{"formula": "Li3FeF6", "sg": "R-3", "xc": "hybrid DFT (HSE06)", "formation energy [eV per atom]": -2.9}
{"formula": "SrPtRh₂O₆ (strontium platinum rhodium oxide)", "sg": "C2/m", "xc": "DFT (r2SCAN)", "density [g/cm³]": 6.94, "energy above competing phases [meV/atom]": 26, "cohesive energy [eV/atom]": 4.88}
{"formula": "LiSrAs (lithium strontium arsenide)", "sg": "P6̄m2", "xc": "DFT (r2SCAN)", "volume [Å³ per atom]": 24, "experiment": "LiSrAs (Pnma): volume = 23.13 Å³/atom (295 K, diffraction)"}
{"formula": "lithium thiocyanate (LiSCN)", "sg": "Pnma", "xc": "r2SCAN+rVV10", "density [g/cm³]": 1.85, "energy above competing phases [meV/atom]": 118, "cohesive energy [eV/atom]": 4.76}
{"formula": "Rb₂RhInH₆ (rubidium rhodium indium hydride)", "sg": "Fm3̄m", "xc": "hybrid DFT (HSE06)", "calculated band gap [eV]": 1.5}
{"formula": "NiAs-type magnesium selenide", "xc": "hybrid DFT (HSE06)", "calculated band gap [eV]": 3.4, "experiment": "MgSe (zinc blende, F-43m): band gap = 4.05 eV (300 K)"}
{"formula": "CsPd₃PbSe₂ (cesium palladium lead selenide)", "sg": "R3̄m", "xc": "DFT (r2SCAN)", "formation energy [eV per atom]": -0.6}
{"formula": "TlSbSe₂", "sg": "R3m", "xc": "r2SCAN+rVV10", "density [g/cm³]": 7.07, "energy above competing phases [meV/atom]": 17, "cohesive energy [eV/atom]": 3.01}
{"formula": "Zr2RhH", "sg": "I4/mcm", "xc": "DFT (r2SCAN)", "formation energy [eV per atom]": -0.6}
{"formula": "RhAu3Sn4", "sg": "P2/m", "xc": "r2SCAN+rVV10, for the best-conducting or the mean polarisation", "energy of the lowest plasmon for the best-conducting or the mean polarisation [eV]": 12.98}
{"formula": "LuMgIn", "sg": "P-62m", "xc": "DFT (r2SCAN)", "net magnetic moment [μB per atom]": 0.0}
{"formula": "SD-Li₂PO₂N", "case": "temperature: 300", "xc": "Boltzmann equation in PET-MAD (on a structure that the potential relaxed and DFT didn't)", "mean lattice thermal conductivity at 300 K by the Boltzmann equation in a learned potential [W/(m K)]": 19.30, "lattice thermal conductivity in its best direction at 300 K by the Boltzmann equation in a learned potential [W/(m K)]": 25.10, "lattice thermal conductivity in its worst direction at 300 K by the Boltzmann equation in a learned potential [W/(m K)]": 14.1, "ratio of the best direction's lattice thermal conductivity to the worst's at 300 K by the Boltzmann equation in a learned potential": 1.78, "mean lattice thermal conductivity with one isotope of each element at 300 K by the Boltzmann equation in a learned potential [W/(m K)]": 19.50, "mean width of the phonons, as a share of their frequency, at 300 K by the Boltzmann equation in a learned potential [%]": 1.0}
{"formula": "Ba₂SeCl₂", "sg": "P3̄m1", "xc": "an optimally tuned hybrid (PBE-based)", "tuned share of exact exchange at short range [%]": 39.0, "spread of the Wannier function that it's tuned on [Å²]": 4.26}
{"formula": "intermetallic LaAg₂In", "sg": "Fm3̄m", "xc": "DFT (r2SCAN)", "calculated band gap [eV]": 0.0}
{"formula": "KAuI₃ (potassium gold iodide)", "sg": "C2/m", "xc": "r2SCAN+rVV10", "volume [Å³ per atom]": 39, "experiment": "KAuI3 (P21/c): volume = 39.01 Å³/atom (diffraction)"}
{"formula": "SrAu₂Si₂ (strontium gold silicide)", "sg": "I4/mmm", "xc": "r2SCAN with the coupling to phonons", "Sommerfeld coefficient γ in r2SCAN [mJ/(mol K²)]": 5.24}
{"formula": "PbCl2-type barium bromide chloride", "xc": "r2SCAN+rVV10", "lowest optical vibration [cm⁻¹]": 52, "highest vibration at Γ, with the longitudinal shift [cm⁻¹]": 224, "total width of the hyperbolic ranges [cm⁻¹]": 88, "lowest polar vibration [cm⁻¹]": 67}
{"formula": "BiInSe (bismuth indium selenide)", "sg": "R3̄m", "xc": "hybrid DFT (HSE06)", "calculated band gap [eV]": 0.0}
{"formula": "Zr(CO₃)F₂", "sg": "Cmm2", "xc": "hybrid DFT (HSE06)", "formation energy [eV per atom]": -2.7}
{"formula": "LaCuSi (lanthanum copper silicide)", "sg": "P6₃/mmc", "xc": "r2SCAN+rVV10", "field gradient Vzz at Cu [10²¹ V/m²]": 9.51, "asymmetry η of the gradient at Cu": 0.00, "quadrupole resonance frequency of ⁶³Cu [MHz]": 25.29, "quadrupole coupling of ⁶³Cu [MHz]": 50.58}
{"formula": "Sr₂BN₂Br", "sg": "R3̄m", "xc": "optB86b-vdW", "formation energy [eV per atom]": -1.5}
{"formula": "Cu₂CoRhO₄ (copper cobalt rhodium oxide)", "sg": "P3̄m1", "xc": "DFT (r2SCAN)", "formation energy [eV per atom]": -0.9}
{"formula": "LiPt3Sn2", "sg": "P6/mmm", "xc": "DFT (r2SCAN)", "formation energy [eV per atom]": -0.5}
{"formula": "LaZnPO", "sg": "R3̄m", "xc": "hybrid DFT (HSE06)", "calculated band gap [eV]": 1.9, "experiment": "LaZnPO (P4/nmm): band gap = 1.5 eV (approximate)"}
{"formula": "CsRh₂S₂ (cesium rhodium sulfide)", "sg": "I4/mmm", "xc": "DFT (r2SCAN)", "volume [Å³ per atom]": 22}
{"formula": "CaBeSi (calcium beryllium silicide)", "sg": "P4/nmm", "xc": "DFT (r2SCAN)", "volume [Å³ per atom]": 18}
{"formula": "BaPtAs (barium platinum arsenide)", "sg": "P6₃/mmc", "xc": "isotropic Eliashberg theory in PBEsol", "superconducting temperature by isotropic Eliashberg theory [K]": 5.9}
{"formula": "LaGaN2", "sg": "I-42d", "xc": "r2SCAN+rVV10", "lowest optical vibration at Γ [cm⁻¹]": 130, "highest vibration at Γ, with the longitudinal shift [cm⁻¹]": 670, "mean frequency of the polar vibrations [cm⁻¹]": 202}
{"formula": "NdZnSbO", "sg": "P4/nmm", "xc": "DFT (r2SCAN)", "volume [Å³ per atom]": 21}
{"formula": "bismuth sulfoiodide (BiSI)", "sg": "P4/nmm", "xc": "r2SCAN+rVV10", "density-of-states mass of the electrons [mₑ]": 0.61, "electron mass in the lightest direction [mₑ]": 0.14, "electron mass in the heaviest direction [mₑ]": 0.86, "electrons' distance to the next band at their edge [eV]": 0.43, "density-of-states mass of the holes [mₑ]": 7.42, "hole mass in the lightest direction [mₑ]": 0.72}
{"formula": "NaAlSi₂S₆", "sg": "Cc", "xc": "DFT (r2SCAN)", "density [g/cm³]": 2.04, "energy above competing phases [meV/atom]": 13, "cohesive energy [eV/atom]": 4.20}
{"formula": "Sr₂Cd₂As₃ (strontium cadmium arsenide)", "sg": "C2/m", "xc": "r2SCAN+rVV10", "volume [Å³ per atom]": 26}